Simulation summary

Task: estimate the r²SCAN result for delafossite copper aluminum oxide (R-3m) (under biaxial strain of -3% in the (11-20) plane).
Answer: minimum optical phonon frequency ω$_{min}$ at the Γ point (imaginary modes negative) 145.1 cm⁻¹, average lattice thermal conductivity at 300 K 73.25 W/(m·K), lattice thermal conductivity κ$_⊥$ (normal to c) at 300 K 68.52 W/(m·K), c-axis κ$_{lat}$ at 300 K 82.71 W/(m·K) and lattice thermal conductivity (κ$_{xx}$ + κ$_{yy}$ + κ$_{zz}$)/3 at 300 K with one isotope per element 74.69 W/(m·K)
In the lab, unstrained CuAlO2 (delafossite, R-3m) shows a thermal conductivity of 3.5 W/(m K) (298 K).

Q: What does GGA-PBEsol give for NdCsS$_2$ (P6$_3$/mmc)?
A: The largest single-site spin moment (m$_{max}$) is 2.910 Bohr magnetons.

Task: estimate the HSE result for Zn$_3$Be$_2$Se$_4$Te (R3m) (under biaxial strain of -1% in the (11-20) plane).
Answer: minimum optical phonon frequency ω$_{min}$ at the Γ point (imaginary modes negative) 40.60 cm⁻¹

Q: What does r²SCAN give for In$_4$LaCa (Imm2) (-3% [100] uniaxial strain)?
A: The minimum optical phonon frequency ω$_{min}$ at the Γ point (imaginary modes negative) is 32.97 cm⁻¹.

Task: estimate the rVV10 result for Zr3TaN4 (Pmm2) (remark: doubtful: it includes the strain energy of another functional's geometry).
Answer: E$_f$ -1.58 eV atom⁻¹

Task: estimate the TM result for Zn$_3$PbSe$_4$ (P-43m).
Answer: calculated energy band gap 0.29 eV

Task: estimate the GGA-PBEsol result for PtTa$_2$W (P4/mmm).
Answer: E$_f$ -0.28 eV atom⁻¹

Q: What does r²SCAN+SOC give for AlPd$_2$Nb (P4/mmm) (at 6 GPa)?
A: The electronic DOS in a window of about ±0.2 eV centered on the Fermi energy is 0.551 states/eV per atom and the Fermi-surface average of v$_F$ is 4.969 10⁵ m/s.

Q: What does PET-MAD-S 1.6+D3(BJ) (machine-learned potential) give for In$_3$Se$_2$SF$_3$ (R32)?
A: The V/N is 18.1 A^3/atom.

Q: What does PBEsol+D3 give for ordered RbSrAs$_{0.5}$Sb$_{0.5}$ (P4mm) (in the unit cell of Rb$_2$Ca$_2$AsSb)?
A: The calculated lowest direct bandgap is 1.122 eV.

Q: What does r²SCAN+SOC give for MgCd3S2Se2 (R3m) (+1% biaxial strain in the (0001) plane)?
A: The calculated energy band gap is 0.53 eV.

Q: What does HSE06+D3 give for YHSe$_2$ (P2$_1$/m)?
A: The calculated energy band gap is 2.61 eV.

Q: What does r²SCAN+SOC give for Ti2NbSn (Cmcm)?
A: The E$_f$ is -0.37 eV atom⁻¹.

Q: What does GGA-PBEsol give for Pd$_3$S (Cmcm)?
A: The V/N is 15.2 A^3/atom.

Q: What does PET-OMAD-S+D3(BJ) (machine-learned potential) give for GePTe$_3$ (R-3) (under biaxial strain of -3% in the (0001) plane)?
A: The minimum optical phonon frequency ω$_{min}$ at the Γ point (imaginary modes negative) is 24.49 cm⁻¹.

Task: estimate the rigid-ion Morse (force field) result for Ba$_2$SiO$_4$ (barium orthosilicate) (Fddd).
Answer: V/N 17.8 A^3/atom
In the lab, Ba2SiO4 (Pnma) shows a volume of 15.84 Å³/atom (diffraction).

Task: estimate the r²SCAN+rVV10 result for KNaPb2Br6 (R3) (+1.6% uniaxial strain along [1-100]).
Answer: strain energy per atom 0.312 meV/atom and uniaxial stress (tension positive) 0.182 GPa

Task: estimate the sX-LDA result for ordered Cd$_{0.5}$Hg$_{0.5}$Se$_{0.5}$Te$_{0.5}$ (Pm) (+1.6% [001] uniaxial strain).
Answer: calculated lowest direct bandgap 0.306 eV

Task: estimate the MACE-MPA-0 (machine-learned potential) result for ordered Sc$_{0.25}$In$_{0.5}$Al$_{0.25}$N (Cmmm) (at 4.5 GPa).
Answer: V/N 11.3 A^3/atom

Q: What does GGA-PBEsol give for CdSr$_2$PAs (P2$_1$/m) (remark: doubtful)?
A: The direction-averaged optical dielectric constant is 10.44 and the mean long-wavelength refractive index is 3.232.

Task: estimate the r²SCAN+SOC result for AlMg$_2$Ba$_2$ (C2/m).
Answer: electronic DOS in a window of about ±0.4 eV centered on the Fermi energy 0.707 states/eV per atom

Q: What does TM give for Y4HfZrN6 (C2/m) (-1.2% biaxial strain in the (001) plane)?
A: The electronic DOS in a window of about ±0.4 eV centered on the Fermi energy is 0.189 states/eV per atom.

Task: estimate the rigid-ion Morse (force field) result for ilmenite-type zinc metastannate (+3.6% [0001] uniaxial strain) (remark: without LO-TO splitting).
Answer: highest optical phonon frequency at Γ 734 cm⁻¹

Task: estimate the vdW-DF2 result for TaP (tantalum phosphide) (I4$_1$md) (under biaxial strain of +1.6% in the (001) plane).
Answer: V/N 17.3 A^3/atom